DFT results

According to B3LYP, α-dysprosium has a lattice constant a of 3.642 Å and a c-axis length of 5.802 Å. Experimentally, Dy (P63/mmc) has a = 3.59, c = 5.65 Å (hexagonal). According to PBE0, hcp terbium metal (P63/mmc, hexagonal) has a lattice constant a of 3.651 Å and a c-axis length of 5.828 Å. As measured, Tb (P63/mmc) has a = 3.601, c = 5.694 Å (α, hcp). At the revTPSS level, orthorhombic ZnSb (Pbca) shows a lattice constant a of 6.153 Å, a length of lattice vector b of 7.688 Å and a c-axis length of 8.035 Å. As measured, it has a = 6.162 Å (orthorhombic ZnSb, single crystal, 9 K, single-crystal XRD, on the paper's own axes). At the revTPSS level, TiNiSb (F-43m) shows a lattice constant a of 5.873 Å. Experiment gives it a = 5.872 Å (diffraction). At the revTPSS level, paraelectric SbSI (Pnma) shows a lattice constant a of 8.622 Å, a length of lattice vector b of 4.076 Å and a c-axis length of 10.333 Å. As measured, it has a = 8.52, b = 4.1, c = 10.13 Å (diffraction, on the paper's own axes).